Computed values

Within DFT (PBEsol), Co4BC (#97) is found to have a mass per unit volume of 8.669 g cm⁻³, an average distance from each atom to its closest neighbor of 2.081 Å, an a-axis lattice constant of 4.823 Å, a lattice constant c of 4.258 Å and an average nearest-neighbor distance at the 4-coordinate Co site of 2.081 Å. When HfN (Fm-3m) is measured, the density is 13840 kg/m³ and a = 4.527 Å (powder X-ray diffraction). Within DFT (PBE), B1 hafnium nitride is found to have a mass per unit volume of 13.58 g cm⁻³, an average distance from each atom to its closest neighbor of 2.274 Å, an a-axis lattice constant of 4.549 Å and an average nearest-neighbor distance at the 6-coordinate N site of 2.274 Å.